{"formula": "Ba3Hf2O7", "sg": "I4/mmm, tetragonal", "xc": "r2SCAN", "principal EFG component V_zz at the Hf site [×10²¹ V/m²]": -2.84, "asymmetry parameter of the electric field gradient at Hf": 0.00, "absolute value of eQV_zz/h at the hafnium nucleus [MHz]": 232, "position of the highest-frequency peak in the hafnium NQR spectrum [MHz]": 49.7}
{"formula": "perovskite dysprosium ferrite", "xc": "r2SCAN", "AFM transition temperature T_N with 4f local moments omitted [K]": 613, "T_MF (4f moments excluded) [K]": 834, "Weiss constant θ without 4f-electron moments [K]": -779, "magnon band width [meV]": 96, "maximum magnon velocity v_max [km/s]": 33}
{"formula": "high-temperature monoclinic bismuth orthophosphate", "experiment": "density = 6.323 g/cm³; BiPO4 (monazite-type monoclinic (phase II), P21/c): bulk modulus = 101 GPa (300 K, high-pressure powder XRD)", "xc": "r2SCAN", "G [GPa]": 36.6, "tensile modulus [GPa]": 91.6, "lateral contraction ratio ν": 0.25, "ρ_calc [g/cm³]": 6.19, "bulk modulus [GPa]": 54.8, "universal anisotropy index A^U": 2.6}
{"formula": "C15H13FN2S", "sg": "P-1, triclinic", "xc": "r2SCAN+rVV10", "conduction-band effective mass at 12° from [111] [mₑ]": 3.1, "conduction-band effective mass at 5° from [1−1−1] [mₑ]": 13}
{"formula": "CaRu2Zn2B", "sg": "P4/mmm", "xc": "r2SCAN", "interband contribution to ε_2 at 3 eV": 12, "interband contribution to ε_2 at 5 eV": 4.1}
{"formula": "CuIn5Se8", "sg": "C2, monoclinic", "experiment": "CuIn5Se8 (P-42m): band gap = 1.32 eV (film); CuIn5Se8 (phase not stated): band gap = 1.15 eV", "xc": "HSE06", "calculated min. direct gap [eV]": 1.04, "calculated energy gap including spin-orbit interaction [eV]": 1.03}
{"formula": "BaAg", "sg": "Cmcm", "xc": "r2SCAN", "plasma energy [eV]": 3.71, "root-mean-square Fermi velocity [×10⁵ m/s]": 5.04, "electrical resistivity times electron MFP [×10⁻¹⁶ Ω m²]": 18.9, "lowest plasma frequency ω_p [eV]": 2.94, "maximum plasma frequency [eV]": 4.44, "ρλ product along the best axis [×10⁻¹⁶ Ω m²]": 13.6}
{"formula": "Tl3CeY2Se6", "sg": "C2/m", "xc": "r2SCAN+rVV10", "E_hull [meV/atom]": 3, "E_coh per atom [eV atom⁻¹]": 4.62, "ρ_calc [g/cm³]": 6.62}
{"formula": "FeGe4P4", "sg": "P1, triclinic", "xc": "r2SCAN", "C45 [GPa]": 10.4, "C46 [GPa]": -6.5, "C56 [GPa]": 2.0}
{"formula": "PtIn6Ga2O8", "sg": "Fm-3m, cubic", "xc": "r2SCAN + spin-orbit coupling", "r²SCAN bandgap including SOC [eV]": 0.88}
{"formula": "Ba3InSe4Cl", "sg": "I4/mcm, tetragonal", "xc": "r2SCAN+rVV10", "K/μ": 1.73, "longitudinal wave speed c_L [km/s]": 3.60, "transverse wave speed c_T [km/s]": 2.05, "Debye velocity [km/s]": 2.28, "θ_D [K]": 217, "κ_min [W/mK]": 0.44}
{"formula": "Pa2N2Po", "sg": "I4/mmm, tetragonal", "xc": "r2SCAN", "unscreened Drude plasma frequency ħω_p [eV]": 1.26, "lowest plasmon frequency [eV]": 15.49, "absorptance averaged over the solar spectrum in the opaque limit [%]": 67, "visible transmittance T_vis at a film thickness of 10 nm [%]": 49, "spectral extent of optical hyperbolicity [eV]": 0.00, "mean imaginary part of the interband dielectric function from 800 to 2500 nm": 7.2}
{"formula": "La3Ag4In2", "sg": "C2/m, monoclinic", "xc": "r2SCAN", "C44 [GPa]": 21.5, "C55 [GPa]": 20.7, "C66 [GPa]": 18.1, "C15 [GPa]": -13.9, "C25 [GPa]": -10.0, "C35 [GPa]": -11.9}
{"formula": "Cs3La(N3)6", "sg": "P-1, triclinic", "xc": "r2SCAN", "electron effective mass m* [mₑ]": 35.00}
{"formula": "ThCd2Sn", "sg": "P4/mmm", "xc": "r2SCAN", "average Bader volume per Th atom [Å^3]": 25.3, "average Bader volume per Cd atom [Å^3]": 24.4, "average Bader volume per Sn atom [Å^3]": 29.5}
{"formula": "CuSnP", "sg": "P-6m2, hexagonal", "xc": "HSE06", "calculated energy gap including spin-orbit interaction [eV]": 0.00}
{"formula": "NaBa4Pu3O12", "sg": "C2/m, monoclinic", "xc": "r2SCAN", "closest Pu–O contact distance [Å]": 1.98, "closest Na–O contact distance [Å]": 2.39, "closest Ba–O contact distance [Å]": 2.65}
{"formula": "Pd5AgS", "sg": "P4/mmm, tetragonal", "xc": "r2SCAN", "mean imaginary part of the interband dielectric function from 800 to 2500 nm": 42}
{"formula": "Ni2MnAl", "sg": "P4/mmm, tetragonal", "xc": "r2SCAN", "lightness (L*)": 75, "a* coordinate in CIELAB color space": 3, "b* coordinate in CIELAB colour space": 4, "CIELAB chroma C*": 5}
{"formula": "Ca2InGa7", "sg": "P-4m2", "xc": "r2SCAN", "lightness (L*)": 82, "a* coordinate in CIELAB color space": 2, "b* coordinate in CIELAB colour space": -4, "CIELAB chroma C*": 4}
{"formula": "Sr3Cu2Zn4", "sg": "C2/m, monoclinic", "xc": "r2SCAN", "lightness (L*)": 85, "a* coordinate in CIELAB color space": -2, "b* coordinate in CIELAB colour space": 5, "CIELAB chroma C*": 5}
{"formula": "Ti3Co4Al", "sg": "P4/mmm, tetragonal", "xc": "r2SCAN", "closest Ti–Co contact distance [Å]": 2.55, "closest Co–Al contact distance [Å]": 2.57}
{"formula": "LaMgZn11", "sg": "C2/m, monoclinic", "xc": "r2SCAN", "ρ × λ (worst axis) [×10⁻¹⁶ Ω m²]": 22.5}
{"formula": "Ga4GeSb2Se", "sg": "I-42m", "xc": "r2SCAN+rVV10", "centre of gravity of the occupied Ge 4p states with respect to the top of the valence band [eV]": -2.77, "Sb 5s PDOS per atom integrated over occupied states": 1.4, "centre of gravity of the occupied Sb 5s states with respect to the top of the valence band [eV]": -9.54, "Sb 5p PDOS per atom integrated over occupied states": 3.4, "centre of gravity of the occupied Sb 5p states with respect to the top of the valence band [eV]": -2.85, "Se 4p PDOS per atom integrated over occupied states": 4.3}
{"formula": "Sc5Rh2PdIn2", "sg": "P4/mbm, tetragonal", "xc": "r2SCAN", "ρ × λ (worst axis) [×10⁻¹⁶ Ω m²]": 25.6}
{"formula": "LiMgCoF6", "sg": "P42nm, tetragonal", "xc": "HSE06", "calculated band gap E_g [eV]": 4.29}
{"formula": "Y3AlN", "sg": "Pm-3m, cubic", "xc": "r2SCAN", "C11 [GPa]": 194, "C12 [GPa]": 43.2, "C44 [GPa]": 69.8}
{"formula": "Na4MgCdPb2", "sg": "P-6m2, hexagonal", "xc": "HSE06", "calculated energy gap including spin-orbit interaction [eV]": 0.00}
{"formula": "Fr3RuH7", "sg": "Fmm2, orthorhombic", "xc": "r2SCAN", "electron effective mass m* [mₑ]": 0.55}
{"formula": "Ag2MoI4O14", "sg": "C2/c, monoclinic", "xc": "r2SCAN shifted to the HSE06 gap", "lowest photon energy with direct absorption coefficient α_dir ≥ 1 μm⁻¹ [eV]": 3.36, "calculated optical absorption onset relative to E_g [eV]": 0.16, "lowest photon energy with direct absorption coefficient α_dir ≥ 10 μm⁻¹ [eV]": 3.48, "direct-transition absorption coefficient α(589 nm) [per μm]": 0.00, "ideal solar cell efficiency η (thickness L = 0.5 μm, direct absorption) [%]": 1.9}
{"formula": "Au2RhIn", "sg": "I-4m2", "xc": "r2SCAN", "real part of the dielectric function at 633 nm": -0.12, "dielectric loss factor ε″ at 633 nm wavelength": 16}
{"formula": "Pt3Al2", "sg": "I4/mmm, tetragonal", "xc": "r2SCAN", "unscreened Drude plasma frequency ħω_p [eV]": 6.88, "minimum Drude plasma frequency over polarization directions [eV]": 5.46, "lowest plasmon frequency [eV]": 19.35, "plasmonic quality factor −ε_1/ε_2 at 633 nm": 0.79, "absorptance averaged over the solar spectrum in the opaque limit [%]": 34, "visible transmittance T_vis at a film thickness of 10 nm [%]": 43}